First-principles data

[HSE] CuPS (P213): computed band gap = 0.00 eV
[DFT-LDA] Be3Pd2Rh3 (P4/mmm) (remark: the magnetic order is undecided): net magnetic moment = 0.11 μB per atom
[r2SCAN+D4] LuI2 (P-3m1): density = 6.86 g/cm³, energy above competing phases = 154 meV/atom, states at Fermi level = 0.51 per eV per atom
[an estimate of Ce³⁺'s light (PBEsol ΔSCF and a learned potential's force constants, scaled to measurement)] Be2Y2CaP4ON10 (P4bm): estimated energy of Ce³⁺'s 5d-4f emission = 3.20 eV
[r²SCAN] CoTeSe (Pca21): net magnetic moment = 0.33 μB per atom
[r2SCAN+rVV10] Mg2ZnO3 (Immm): formation energy = -2.55 eV per atom
[r²SCAN] CuLu2LiSe4 (P21/c): bulk modulus = 59 GPa
[HSE] CuKO (I41/acd): volume = 19.9 Å³ per atom [lab value: CuKO (I-4m2): volume = 19.82 Å³/atom (diffraction)]
[r²SCAN] K6Ir2O9 (P21/c): mass that the first step gives off as O2 = 2.1 %
[r2SCAN+rVV10] Cd2MgTeSe2(1 0 0) surface (Cmc21): surface energy = 0.42 J/m²
[r2SCAN+rVV10] MoIn31Se40S8(0 0 1) surface (P1) (remark: may be polar): surface energy = 0.45 J/m²
[r²SCAN] NiCaO3 (Pnma): density = 4.85 g/cm³, energy above competing phases = 101 meV/atom, cohesive energy = 4.88 eV/atom
[r²SCAN] Al3Ru2 (I4/mmm): shear modulus = 121 GPa, Young's modulus = 301 GPa
[r2SCAN+rVV10] Ge3Si5 (P-3m1): computed band gap = 0.13 eV
[HSE] LaMo6O12 (I4/m): density = 7.17 g/cm³
[r²SCAN] Pt2PbSn (P-6m2): net magnetic moment = 0.00 μB per atom
[r²SCAN] SnIr4Sb3 (Pmmn): bulk modulus = 177 GPa
[r²SCAN] Ni5MnGe3(0001) surface (P63/mcm): surface energy = 1.34 J/m²
[r2SCAN+U] V2Ti2O7 (C2/m): largest atomic moment = 1.53 μB, magnetisation = 0.00 T, lead of parallel spins over the best other order = -3 meV per magnetic atom
[r²SCAN] Pd6Si2As (P-62m): bulk modulus = 173 GPa
[HSE] BaB2O4 (Pbcn): computed band gap = 6.57 eV [lab value: BaB2O4 (β, R3c): band gap = 6.2 eV]
[HSEsol] AuBi7K24Cl48 (P-1): volume = 31.2 Å³ per atom
[r²SCAN] MgSeO3 (Pnma): shear modulus = 62 GPa, Young's modulus = 152 GPa
[r²SCAN] Lu2CaO4 (Fd-3m): bulk modulus = 130 GPa